First-principles data

monoclinic BiSb [P2/c], -1% biaxial strain in the (001) plane; PBEsol; lattice parameter a: 4.505 angstrom; cell parameter along the b axis: 8.780 angstrom; cell length c: 7.672 angstrom; ρ_calc: 8.652 g cm⁻³; ⟨d_NN⟩: 2.961 angstrom; shortest center-to-vertex distance in the Sb coordination polyhedron: 2.925 angstrom [lab value: unstrained BiSb (R-3m): density = 8.392 g/cm³ (284.15 K, specific gravity of Bi-Sb alloy)]
defect chalcopyrite CdAl2S4, at 2 GPa; PBEsol; lattice parameter a: 5.438 angstrom; cell length c: 10.01 angstrom; ρ_calc: 3.305 g cm⁻³; ⟨d_NN⟩: 2.286 angstrom; shortest center-to-vertex distance in the S coordination polyhedron: 2.250 angstrom; maximum first-shell bond length around sulfur: 2.501 angstrom [lab value: CdAl2S4 (thiogallate, I-4) at ambient pressure: a = 5.564, c = 10.32 Å, density = 3.06 g/cm³]
MoB [I41/amd], -2.4% biaxial strain in the (110) plane; LDA; lattice parameter a: 3.074 angstrom; cell length c: 16.43 angstrom; ρ_calc: 9.143 g cm⁻³; ⟨d_NN⟩: 2.037 angstrom; shortest center-to-vertex distance in the B coordination polyhedron: 1.832 angstrom; maximum first-shell bond length around boron: 1.832 angstrom [lab value: unstrained MoB (tetragonal, I41/amd): a = 3.11, c = 16.95 Å; unstrained MoB (α, I41/amd): density = 8.65 g/cm³]
tetragonal MnFeNi [I4mm], -1.5% biaxial strain in the (001) plane; PBEsol (remark: doubtful); lattice parameter a: 2.395 angstrom; cell length c: 10.73 angstrom; ρ_calc: 9.142 g cm⁻³; ⟨d_NN⟩: 2.395 angstrom; shortest center-to-vertex distance in the Ni coordination polyhedron: 2.395 angstrom; maximum first-shell bond length around nickel: 2.481 angstrom
Er3Co2Si3 [Cmcm]; PBE; lattice parameter a: 4.078 angstrom; cell parameter along the b axis: 10.30 angstrom; cell length c: 13.49 angstrom
cubic SrVO3 [Pm-3m], no spin; PBEsol; lattice parameter a: 3.812 angstrom; ρ_calc: 5.593 g cm⁻³; ⟨d_NN⟩: 2.064 angstrom [lab value: SrVO3 (perovskite, Pm-3m): a = 3.841 Å (powder diffraction)]
GeSe, freestanding sheet; PBEsol; lattice parameter a: 3.944 angstrom; cell parameter along the b axis: 4.069 angstrom; ⟨d_NN⟩: 2.505 angstrom; geometric thickness (center to center of the outermost atoms): 2.641 angstrom
WMoS4, sheet; PBE; lattice parameter a: 3.185 angstrom; cell parameter along the b axis: 5.518 angstrom; ⟨d_NN⟩: 2.414 angstrom; geometric thickness (center to center of the outermost atoms): 3.135 angstrom; shortest center-to-vertex distance in the S coordination polyhedron: 2.411 angstrom; maximum first-shell bond length around sulfur: 2.421 angstrom
Ga6NP5 [C222], -1.2% biaxial strain in the (001) plane; PBE; lattice parameter a: 5.292 angstrom; cell parameter along the b axis: 15.77 angstrom; cell length c: 5.406 angstrom; ρ_calc: 4.322 g cm⁻³; ⟨d_NN⟩: 2.225 angstrom; shortest center-to-vertex distance in the P coordination polyhedron: 2.328 angstrom
alpha-Sn; PBE; lattice parameter a: 6.656 angstrom; ρ_calc: 5.347 g cm⁻³; ⟨d_NN⟩: 2.882 angstrom; shortest Sn nearest-neighbor distance: 2.882 angstrom [lab value: a = 6.491 Å (α, diamond, 298 K), density = 5765 kg/m³ (α-Sn, 274 K)]
tetragonal GeO2 [P4_12_12], at 6 GPa; LDA; lattice parameter a: 4.260 angstrom; cell length c: 7.058 angstrom; ρ_calc: 5.426 g cm⁻³; ⟨d_NN⟩: 1.753 angstrom [lab value: GeO2 (amorphous, glass) at ambient pressure: density = 3.65 g/cm³]
cubic AlSb, -2% uniaxial strain along [111]; PBE; lattice parameter a: 6.209 angstrom; ρ_calc: 4.130 g cm⁻³; ⟨d_NN⟩: 2.671 angstrom; shortest center-to-vertex distance in the Sb coordination polyhedron: 2.671 angstrom; maximum first-shell bond length around antimony: 2.694 angstrom; average strain perpendicular to the loading direction: 0.428 % [lab value: unstrained AlSb (sphalerite, F-43m): density = 4.218 g/cm³; unstrained AlSb (zincblende, F-43m): a = 6.14 Å (298 K)]
GeBi2Te4, freestanding sheet; PBEsol; lattice parameter a: 4.292 angstrom; ⟨d_NN⟩: 3.005 angstrom; geometric thickness (center to center of the outermost atoms): 10.93 angstrom; shortest center-to-vertex distance in the Ge coordination polyhedron: 2.971 angstrom; maximum first-shell bond length around germanium: 2.971 angstrom
hexagonal Ge3Si3N8 [P-6]; PBEsol; lattice parameter a: 7.837 angstrom; cell length c: 2.996 angstrom; ρ_calc: 4.317 g cm⁻³; ⟨d_NN⟩: 1.766 angstrom; shortest center-to-vertex distance in the Si coordination polyhedron: 1.737 angstrom; maximum first-shell bond length around silicon: 1.757 angstrom
orthorhombic ScTaO4 [Cmc2_1]; PBE; lattice parameter a: 3.751 angstrom; cell parameter along the b axis: 15.92 angstrom; cell length c: 5.264 angstrom; ρ_calc: 6.127 g cm⁻³; ⟨d_NN⟩: 1.970 angstrom
Ba2YNbO6 [Fm-3m]; PBE; lattice parameter a: 8.504 angstrom; ρ_calc: 5.967 g cm⁻³; ⟨d_NN⟩: 2.231 angstrom [lab value: a = 8.436 Å, density = 6.11 g/cm³]
tetragonal TaNbN [P4/nmm]; PBEsol; lattice parameter a: 3.122 angstrom; cell length c: 7.911 angstrom; ρ_calc: 12.39 g cm⁻³; ⟨d_NN⟩: 2.202 angstrom; shortest center-to-vertex distance in the Nb coordination polyhedron: 2.206 angstrom; maximum first-shell bond length around niobium: 2.206 angstrom
half-Heusler TiCoSb [F-43m]; PBE; lattice parameter a: 5.890 angstrom; ρ_calc: 7.431 g cm⁻³; ⟨d_NN⟩: 2.550 angstrom; shortest center-to-vertex distance in the Co coordination polyhedron: 2.550 angstrom; maximum first-shell bond length around cobalt: 2.550 angstrom [lab value: a = 5.872 Å (MgAgAs type (half-Heusler))]
trigonal Cd5ZnTe6 [P3m1]; LDA; lattice parameter a: 4.479 angstrom; cell length c: 22.18 angstrom; ρ_calc: 6.003 g cm⁻³; ⟨d_NN⟩: 2.736 angstrom; shortest center-to-vertex distance in the Zn coordination polyhedron: 2.616 angstrom; maximum first-shell bond length around zinc: 2.692 angstrom
monoclinic BiInS3 [P2_1/m]; PBEsol; lattice parameter a: 6.537 angstrom; cell parameter along the b axis: 3.872 angstrom; cell length c: 9.790 angstrom; ρ_calc: 5.630 g cm⁻³; ⟨d_NN⟩: 2.636 angstrom; conventional unit-cell parameter β: 91.44 °
tetragonal TiSi3C4 [P-4m2], +1.2% uniaxial strain along [001]; PBEsol; lattice parameter a: 3.116 angstrom; cell length c: 9.086 angstrom; ρ_calc: 3.392 g cm⁻³; ⟨d_NN⟩: 1.910 angstrom; shortest center-to-vertex distance in the Ti coordination polyhedron: 2.016 angstrom; maximum first-shell bond length around titanium: 2.016 angstrom
tetragonal SrZrO3; PBE; lattice parameter a: 5.810 angstrom; cell length c: 8.396 angstrom; ρ_calc: 5.317 g cm⁻³; ⟨d_NN⟩: 2.208 angstrom; shortest center-to-vertex distance in the O coordination polyhedron: 2.099 angstrom; maximum first-shell bond length around oxygen: 2.108 angstrom [lab value: a = 5.85, c = 8.295 Å (tetragonal, high-temperature form, above 900 C), density = 5.3 g/cm³ (tetragonal perovskite, 1173 K, theoretical density)]
spinel V2AlO4 [Fd-3m]; LDA; lattice parameter a: 8.040 angstrom; ρ_calc: 4.929 g cm⁻³; ⟨d_NN⟩: 1.815 angstrom [lab value: a = 8.192 Å (diffraction)]
tetragonal La2NiZnAs4 [P-4m2], at 4 GPa; PBEsol; lattice parameter a: 3.914 angstrom; cell length c: 10.12 angstrom; ρ_calc: 7.510 g cm⁻³; ⟨d_NN⟩: 2.673 angstrom; mean first-shell distance at the As site: 2.777 angstrom
orthorhombic BaSrTi2O6 [Imm2]; PBE; lattice parameter a: 5.694 angstrom; cell parameter along the b axis: 7.924 angstrom; cell length c: 5.732 angstrom; ρ_calc: 5.351 g cm⁻³; ⟨d_NN⟩: 2.061 angstrom
fluorite-type AuGa2; PBEsol; lattice parameter a: 6.085 angstrom; ρ_calc: 9.919 g cm⁻³; ⟨d_NN⟩: 2.635 angstrom [lab value: a = 6.075 Å (fluorite type)]
orthorhombic BaSrZrTiO6 [Pmmm]; PBE; lattice parameter a: 4.116 angstrom; cell parameter along the b axis: 5.771 angstrom; cell length c: 5.775 angstrom; ρ_calc: 5.570 g cm⁻³; ⟨d_NN⟩: 2.183 angstrom; shortest center-to-vertex distance in the Sr coordination polyhedron: 2.882 angstrom
monoclinic WReS4 [Pm]; PBE+D3(BJ); lattice parameter a: 5.644 angstrom; cell parameter along the b axis: 3.173 angstrom; cell length c: 12.00 angstrom; ρ_calc: 7.751 g cm⁻³; ⟨d_NN⟩: 2.400 angstrom; conventional unit-cell parameter β: 96.50 °
tetragonal SnHfO4 [P-42_1m], +1.5% uniaxial strain along [110]; r²SCAN; lattice parameter a: 4.832 angstrom; cell length c: 6.391 angstrom; ρ_calc: 8.040 g cm⁻³; ⟨d_NN⟩: 2.076 angstrom; shortest center-to-vertex distance in the O coordination polyhedron: 2.063 angstrom; maximum first-shell bond length around oxygen: 2.098 angstrom
trigonal MgCd2ZnS4 [P3m1], -3.6% uniaxial strain along [11-20]; PBEsol; lattice parameter a: 4.013 angstrom; cell length c: 13.26 angstrom; ρ_calc: 4.086 g cm⁻³; ⟨d_NN⟩: 2.410 angstrom; shortest center-to-vertex distance in the Mg coordination polyhedron: 2.428 angstrom; maximum first-shell bond length around magnesium: 2.438 angstrom
orthorhombic BiSbO2Te2 [Cmmm], at 1.5 GPa; PBE; lattice parameter a: 7.324 angstrom; cell parameter along the b axis: 11.90 angstrom; cell length c: 3.306 angstrom; ρ_calc: 7.125 g cm⁻³; ⟨d_NN⟩: 2.461 angstrom; shortest center-to-vertex distance in the O coordination polyhedron: 2.148 angstrom
hexagonal Y2MoN2O2 [P-6m2], at 2.5 GPa; PBE; lattice parameter a: 3.371 angstrom; cell length c: 9.667 angstrom; ρ_calc: 5.826 g cm⁻³; ⟨d_NN⟩: 2.166 angstrom